Calculated properties

Q: What does DFT (LDA) give for NaRhGa intermetallic in P4/nmm?
A: The N(E) within ~0.2 eV of EF is 0.349 states/eV per atom.

Task: estimate the DFT-r2SCAN result for LaScCu2O2Te2 in P4mm.
Answer: hole eff. mass (directional harmonic avg.) 0.436 m0

Task: estimate the HSE06+D3(BJ) result for 1T-HfSe2 in P-3m1 (at 6 GPa) (remark: doubtful: the gap is so narrow that the bands may be crossed or inverted).
Answer: calculated minimum direct band gap 1.650 eV
Experiment gives HfSe2 (1T, P-3m1) at ambient pressure a smallest direct gap of 2.02 eV (reflectivity).

Task: estimate the DFT-HSE06 result for AlBF4 in I-42m.
Answer: calculated minimum direct band gap 5.061 eV

Q: What does DFT-r2SCAN give for MgO2 (magnesium oxide) in Pa-3 (-1.5% biaxial strain in the (001) plane) (remark: without LO-TO splitting)?
A: The highest-frequency Γ mode without LO–TO splitting is 921 cm-1.

Task: estimate the DFT-r2SCAN result for ordered Hg0.2Zn0.8Se0.4Te0.6 in R3m (-1.2% uniaxial strain along [11-20]).
Answer: unit cell dimension c 52.65 Å, density 6.089 g/cm3, average nearest-neighbor distance ⟨dNN⟩ 2.574 Å, smallest first-neighbour distance of selenium 2.461 Å, longest center-to-vertex distance in the Se coordination polyhedron 2.638 Å and mean transverse strain ε_trans 0.347 %

Q: What does PET-MAD-S 1.6 (machine-learned potential) give for YZrPSe in R3m?
A: The elastic constant C44 is 70.52 GPa, the Poisson's ratio νH in the Hill approximation is 0.244, the longitudinal acoustic velocity (polycrystalline average) is 5.453 km/s, the aggregate shear-wave velocity VS is 3.174 km/s and the Debye temperature ΘD from the average sound velocity is 377.0 K.

Task: estimate the DFT (LDA) result for Ru2Ag intermetallic in P-6m2 (remark: doubtful: it includes the strain energy of another functional's geometry).
Answer: ΔHf 0.35 eV per atom

Task: estimate the DFT (LDA) result for K2NaBr3 (potassium sodium bromide) in Immm.
Answer: calculated electronic band gap 3.78 eV

Q: What does DFT-r2SCAN give for AgZr intermetallic in P-3m1?
A: The ρab (phonon-limited, 300 K) is 54.59 μΩ-cm, the 300 K lattice-scattering resistivity along c is 63.87 μΩ-cm, the electron-phonon mass enhancement parameter λ is 0.868 and the 300 K electron mean free path is 3.670 nm.

Task: estimate the DFT-HSE06 result for Sr2Ni2Ru2Si3Ge in C2 (+1.5% biaxial strain in the (001) plane).
Answer: N(E) within ~0.2 eV of EF 0.246 states/eV per atom, strain energy per atom 4.581 meV per atom and average in-plane stress (tensile positive) 2.652 GPa

Task: estimate the DFT-r2SCAN result for InGa3N2As2 in P3m1.
Answer: cell volume per atom 17.8 Å³/atom

Task: estimate the CAM-B3LYP result for CdAlSbSe in R3m (-2% biaxial strain in the (0001) plane).
Answer: calculated minimum direct band gap 3.648 eV, strain energy per atom 8.534 meV per atom and average in-plane stress (tensile positive) -2.417 GPa

Task: estimate the DFT-HSE06 result for CaLaRh2 intermetallic in Fm-3m.
Answer: elastic constant C44 17.30 GPa, Poisson's ratio νH in the Hill approximation 0.397, longitudinal acoustic velocity (polycrystalline average) 3.787 km/s, aggregate shear-wave velocity VS 1.567 km/s and Debye temperature ΘD from the average sound velocity 190.6 K

Task: estimate the SevenNet-l3i5 (machine-learned potential) result for SnCdSeTe in P4mm.
Answer: ΔHf -0.37 eV per atom

Q: What does HSEsol+SOC give for TaW2 in Cmcm (on the lattice of TaNb2)?
A: The N(E) within ~0.2 eV of EF is 0.384 states/eV per atom.

Q: What does vdW-DF3-opt2 give for Ti3MoSi2 (titanium molybdenum silicide) in Fmm2?
A: The N(E) within ~0.2 eV of EF is 0.772 states/eV per atom.

Q: What does HSEsol give for ordered ZrPtGe0.5Si0.5 in R3m?
A: The calculated electronic band gap is 1.64 eV.

Q: What does DFT (LDA) give for CdB2GeO6 in R-3?
A: The calculated electronic band gap is 3.45 eV.

Q: What does DFT-PBEsol give for AgICl6 in Fm-3m?
A: The ΔHf is -0.28 eV per atom.

Q: What does r2SCAN+D3(BJ) give for Zr2SSe3 in Pm?
A: The lowest zone-center optical phonon frequency (negative if imaginary) is 68.47 cm-1.

Task: estimate the DFT-r2SCAN result for ordered GaSb0.5As0.5 in R3m (2 + 2 superlattice).
Answer: lattice thermal conductivity (κxx + κyy + κzz)/3 at room temperature 20.32 W m⁻¹ K⁻¹, κ_lat ⊥ c at room temperature 22.11 W m⁻¹ K⁻¹, c-axis κ_lat at room temperature 16.75 W m⁻¹ K⁻¹ and average κL at room temperature (isotopically pure) 20.77 W m⁻¹ K⁻¹

Task: estimate the OFR2 result for SrIrGe2 in R-3m.
Answer: cell volume per atom 20.8 Å³/atom

Q: What does SevenNet-0 (machine-learned potential) give for SrCaSe4 in P2/c?
A: The cell volume per atom is 29.0 Å³/atom.